Simulation summary

Zr3Ti2Pt3 in P6_3/mcm, No. 193, neutral Pt-on-Zr antisite (Pt_Zr), 32-atom cell, from the pure elements by PET-MAD-S 1.6 (machine-learned potential) → formation energy E_f 0.18 eV
TiCoGe (100) in Pnma, No. 62, 12.3 Å film by BEEF-vdW → electron work function 3.23 eV
CoFe in P4mm, No. 99, neutral Co vacancy (V_Co) (site 3 of 4), 32-atom cell, Co-rich by r2SCAN meta-GGA → formation energy E_f 2.13 eV
Ca2Rh3NiGa4 in P-4m2, neutral Ga-on-Rh antisite (4-fold site), 30-atom cell, from the pure elements by r2SCAN+SOC (remark: doubtful: it includes the strain energy of another functional's geometry) → formation energy E_f 1.31 eV
PdNiSn4 (101) in P4/mmm, No. 123, 11.0 Å film by r2SCAN meta-GGA → surface energy σ 0.60 J/m2
Ta5Sb4 (001) in I4/m, No. 87, 7.0 Å film by HSE06 hybrid DFT (remark: doubtful: it includes the strain energy of another functional's geometry) → surface energy σ 1.90 J/m2
Zr3Fe2Cu in P4/mmm, No. 123 by r2SCAN meta-GGA → length of lattice vector a 3.154 Å, c-axis lattice parameter 9.799 Å, ρ 7.648 g/cc, mean NN distance 2.751 Å, smallest interatomic separation 2.737 Å
ZrPtSe4 in C2/m, No. 12, neutral Pt self-interstitial (Pt_i), 36-atom cell, from the pure elements by r2SCAN+rVV10 → formation energy E_f 0.80 eV
Ga7AlN8 in P3m1, No. 156 by HSE06 hybrid DFT → computed largest eigenvalue gap in the neighborhood of the Fermi level 3.394 eV, computed energy separation between the highest filled and lowest empty states 3.394 eV
BaMg2Ag4 in I4/mmm, No. 139, neutral Ba vacancy (V_Ba), 28-atom cell, from the pure elements by r2SCAN meta-GGA → formation energy E_f 2.60 eV
Ni8Al in I4/mmm, No. 139, neutral Ni vacancy (V_Ni) (next to 1 Al and 11 Ni), 27-atom cell, Ni-rich by DFT (PBEsol) → formation energy E_f 1.85 eV
Nb2Mo2Co3 in P3m1, No. 156 by HSE06 hybrid DFT → computed E_g 0.00 eV
molybdenum ditelluride in P-6m2, No. 187, sheet, 1 layer by HSE06 hybrid DFT → IP 5.17 eV; vs lab value: MoTe2 (P63/mmc): ionisation energy 4.9 eV ((0001) face, photoemission)
monoclinic magnesium tungstate, Si dopant on a W site (Si_W), 1 in 4 by DD-RSH-CAM (remark: doubtful) → computed largest eigenvalue gap in the neighborhood of the Fermi level 4.303 eV; vs lab value: undoped MgWO4 (wolframite, P2/c): band gap 4.06 eV (direct, optical absorption)
Rh2InP in Pmmn, No. 59, neutral In vacancy (V_In), 32-atom cell, from the pure elements by PET-OMAD-S (machine-learned potential) → formation energy E_f 2.23 eV
BaPtIn2 (110) in Cmcm, No. 63, 8.4 Å film by DFT (PBEsol) → surface energy σ 0.86 J/m2
CaMgSbI, sheet by sX-LDA → electron affinity χ 3.80 eV
Ti3VC2Sb2 in P3m1, (11-20) surface, 6.4 Å film by r2SCAN meta-GGA → surface energy σ 1.74 J/m2
Cs2LiAlCl6 in P-3m1, No. 164 by HSE06 hybrid DFT → computed largest eigenvalue gap in the neighborhood of the Fermi level 6.121 eV, computed energy separation between the highest filled and lowest empty states 6.121 eV
YbAl2Ge2 in P-3m1, No. 164, neutral Al-on-Yb antisite (Al_Yb), 30-atom cell, from the pure elements by HSE06 hybrid DFT (remark: doubtful: it includes the strain energy of another functional's geometry) → formation energy E_f 3.07 eV
Be2H4BNO3F2 in R3, No. 146 by HSE06+D3(BJ) → computed largest eigenvalue gap in the neighborhood of the Fermi level 8.038 eV, computed energy separation between the highest filled and lowest empty states 8.038 eV; vs lab value: Be2H4BNO3F2 (R32): optical gap 8.12 eV (UV absorption edge)
Mg3Y3Zn2Al (10-10) in P-62m, No. 189, 19.7 Å film by HSE06 hybrid DFT → electron work function 3.16 eV
CdZn2S2Te in P3m1, No. 156, neutral Zn-on-Cd antisite (Zn_Cd), 24-atom cell, from the pure elements by PET-OMAD-S+D3(BJ) (machine-learned potential) → formation energy E_f -0.35 eV
TaNb9 in P4/mmm, (110) surface, 6.9 Å film by HSE12s → electron work function 4.74 eV